Computed values

[r2SCAN+rVV10] cubic PtTe3 (space group Ia-3d): bulk modulus B = 78 GPa
[DFT (r2SCAN)] cubic Ru4ScTh (space group F-43m): Fermi velocity = 3.49 10⁵ m/s
[hybrid DFT (HSE06)] β-N4Si3 (space group P63/m), temperature: 300: HSE06 BTE lattice thermal conductivity κ_L in the best-conducting direction at 300 K = 317.00 W m-1 K-1, direction-averaged LTC in the isotopically pure limit at 300 K (phonon BTE at the HSE06 level) = 204.00 W m-1 K-1, fraction of the scattering of heat-carrying phonons arising from four-phonon (4ph) processes in an HSE06 Boltzmann transport calculation at 300 K = 1.8 %, phonon mean-free-path at a normalised accumulated thermal conductivity of 0.5 at 300 K (Peierls–Boltzmann equation, HSE06) = 230.7 nm, HSE06 lattice thermal conductivity in the a direction at 300 K from the phonon BTE = 132.34 W m-1 K-1, b-axis lattice thermal conductivity at 300 K (HSE06, phonon BTE) = 132.34 W m-1 K-1; vs experiment: thermal conductivity 69 W/(m K) (in the basal plane, 300 K)
[DFT (r2SCAN)] orthorhombic Al2LuO6Sc (space group Pmn21): magnetic moment = 0.0 μB per atom
[DFT (r2SCAN)] cubic Gd2O7Zr2 (space group Fd-3m): highest magnetic moment on any atom = 6.86 μ_B, μ_0M_s = 0.00 T, lowest energy among non-FM spin configurations, referenced to FM = -2 meV per magnetic atom
[HSE06 with spin-orbit coupling where it matters, averaged at 300 K, over all directions] rhombohedral BInO2 (space group R3c), carriers: holes: avg. m_h* at the HSE06 level = 0.43 m_0
[DFT (r2SCAN)] MgAlB4 (space group P6/mmm), spin-orbit: if heavy: electrical resistivity due to phonon scattering at 300 K in the direction of highest conductivity (r²SCAN plus any spin-orbit coupling correction) = 3.29 μΩ-cm, resistivity along the most resistive direction divided by that along the least resistive (r²SCAN, any spin-orbit correction included) = 1.58, resistivity due to phonon scattering at 77 K, calculated with Ziman's formula = 0.09 μΩ-cm, temperature coefficient of the phonon-limited resistivity at 300 K (r2SCAN, with any spin-orbit correction) = 0.636 % per K, τ_Drude (300 K, r2SCAN, SOC-corrected where applicable) = 33.1 fs, plasma frequency (r2SCAN, with any SOC correction) = 6.28 eV
[DFT (PBEsol)] orthorhombic Cd2LaP3Zn (space group Cmcm): formation energy = -0.6 eV/atom